First-principles data

Ir7Ru5 (Cm, No. 8) / DFT (r2SCAN) / volume: 13.9 Å³ per atom
triclinic CaGe2O5 / DFT (r2SCAN) / volume: 11.4 Å³ per atom; vs measured: volume = 11.35 Å³/atom (diffraction)
Co5MgY12 (Immm, No. 71) / DFT (r2SCAN) / volume: 25.3 Å³ per atom
AlPt2Ba (P6_3/mmc, No. 194) / DFT (r2SCAN) / volume: 23.6 Å³ per atom
brannerite-type ZnV2O6 (C2/m) / DFT (r2SCAN) / volume: 11.1 Å³ per atom; vs measured: ZnV2O6 (C2): volume = 11.07 Å³/atom (diffraction)
MgAg2GeO4 (Pc, No. 7) / DFT (r2SCAN) / volume: 13.8 Å³ per atom
SnAgLu (P-62m, No. 189) / DFT (r2SCAN) / volume: 22.6 Å³ per atom
AuBi7Ge8Te20 (Cm, No. 8) / r2SCAN+rVV10 / volume: 31.0 Å³ per atom
BiNa2Rb (Pmmn, No. 59) / r2SCAN+rVV10 / volume: 37.2 Å³ per atom
TaZr2Ge2 (P4/mbm, No. 127) / r2SCAN+rVV10 / volume: 18.2 Å³ per atom
CoBa2O4 (P2_1/c, No. 14) / DFT (r2SCAN) / volume: 16.9 Å³ per atom; vs measured: volume = 16.64 Å³/atom (293 K, diffraction)
Au3RhBa6 (P2_1/c, No. 14) / DFT (r2SCAN) / volume: 39.7 Å³ per atom